DFT results

Within DFT (LDA), wurtzite CdS (P6₃mc) is found to have a calculated VBM–CBM gap of 0.93 eV. When CdS (P63mc) is measured, the band gap is 2.5 eV (298 K). Within DFT-PBEsol, O3-LiCoO₂ (+4.5% uniaxial strain along [0001]) (remark: doubtful) is found to have an ε_s of 18.3. Within DFT (r2SCAN), GdCr2Ge2 (I4/mmm) is found to have a density of states within about 0.2 eV of the Fermi energy of 0.478 states/eV per atom and a largest atomic spin magnetic moment of 6.770 μ_B. TiSi2-type TiGe₂ was studied in PW91, where its density of states within about 0.2 eV of the Fermi energy equals 0.357 states/eV per atom. IrCu₂Al (R3m) (at 7.5 GPa) was studied in DFT (r2SCAN), where its relative volume change equals -3.444 %. InGaAs2 (P3m1) was studied in DFT-PBEsol (remark: without LO-TO splitting), where its highest Γ-point phonon frequency equals 244 1/cm. Within hybrid DFT (HSE06), rock-salt ZnO (Fm-3m) is found to have a calculated VBM–CBM gap of 2.63 eV. Measurements on ZnO (adamantine, P63mc) find a band gap of 3.3 eV (300 K). Within DFT-PBEsol, Ba₂Fe₂OS₂F₂ (I4/mmm) is found to have an a-axis length of 4.043 Å, a c lattice constant of 19.07 Å, a theoretical density of 5.375 g/cm3 and an average distance from each atom to its closest neighbor of 2.401 Å. Measurements on it find a = 4.124, c = 19.088 Å. FeCoNi (Imm2) (+1.5% uniaxial strain along [010]) was studied in DFT (LDA), where its average band velocity magnitude at E_F equals 2.136 10⁵ m/s, its largest atomic spin magnetic moment equals 2.113 μ_B, its strain energy equals 0.444 meV/atom and its uniaxial tensile stress (negative in compression) equals 2.128 GPa. Within PET-MAD-S 1.6 (machine-learned potential), Ga₆AsSb₅ (Cm) is found to have a Hill shear modulus of 31.20 GPa, a VRH-averaged elastic modulus E of 77.76 GPa, a Poisson's ratio (Voigt–Reuss–Hill average) of 0.246, an empirical Vickers hardness estimate of 4.712 GPa, a polycrystalline longitudinal sound velocity of 4.111 km s⁻¹ and a polycrystalline shear wave velocity of 2.386 km s⁻¹. Within GFN1-xTB (tight binding), Ga3Al3P5As (Pmm2) (+1% uniaxial strain along [100]) is found to have a cell volume per atom of 22.1 Å³ per atom. Within HSE06@PBE, HfSnS₄ (Cm) is found to have a calculated VBM–CBM gap of 0.91 eV. Within GFN1-xTB (tight binding), ordered Ga₀.₅Al₀.₅As (P3m1) (-0.8% biaxial strain in the (0001) plane) is found to have a lowest zone-center optical phonon frequency (negative if imaginary) of 42.56 1/cm. Within LAK, spinel CdCr₂S₄ (spins ferromagnetic) is found to have a largest atomic spin magnetic moment of 3.064 μ_B. As measured, CdCr2S4 (normal cubic spinel, Fd-3m) has an ordered moment of 3 μB (single crystal, for Cr, 2 K, SQUID magnetometry). Within PET-MAD-S 1.6 (machine-learned potential), La₃Ti₂AlO₉ (P4/mmm) is found to have a cell volume per atom of 11.7 Å³ per atom. Within PET-MAD-S 1.6 (machine-learned potential), ordered PdSe₀.₅Te₀.₅ (P6̄m2) (+1% biaxial strain in the (0001) plane) is found to have a cell volume per atom of 20.4 Å³ per atom. VWC₂ (Pmm2) (on the lattice of TaWC2) was studied in AM05, where its density of states within about 0.2 eV of the Fermi energy equals 0.856 states/eV per atom and its average band velocity magnitude at E_F equals 2.599 10⁵ m/s. Within DFT (LDA), Sr₂ZrPbO₆ (P4/mmm) is found to have a Hill shear modulus of 79.80 GPa, a VRH-averaged elastic modulus E of 205.0 GPa, an elastic stiffness coefficient c11 of 261.8 GPa, an elastic stiffness coefficient c12 of 136.8 GPa and an elastic stiffness coefficient c13 of 78.52 GPa. Within DFT-PBEsol, Hf₅CN₄ (R3̄m) (-1% uniaxial strain along [0001]) is found to have a density of states within about 0.2 eV of the Fermi energy of 0.274 states/eV per atom, a strain energy of 1.406 meV/atom and a uniaxial tensile stress (negative in compression) of -3.825 GPa. Within GW (G0W0@PBE), zincblende GaP (F4̄3m) is found to have a calculated VBM–CBM gap of 2.15 eV. In experiments on it, the band gap is 2.27 eV (zincblende, 300 K, indirect). Within PET-OMat-S (machine-learned potential), Fe₂Pt₃Pd₃ (P4mm) (+0.8% biaxial strain in the (001) plane) is found to have a cell volume per atom of 14.9 Å³ per atom. Within DFT-PBEsol, Na5LiS6 (Amm2) is found to have a cell volume per atom of 21.0 Å³ per atom. Within DFT (r2SCAN), B2 MgSc (Pm3̄m) is found to have a density of states within about 0.4 eV of the Fermi energy of 0.995 states/eV per atom. Sn₂ZrTiO₆ (P4mm) was studied in DFT (LDA), where its lowest zone-center optical phonon frequency (negative if imaginary) equals -77.91 1/cm.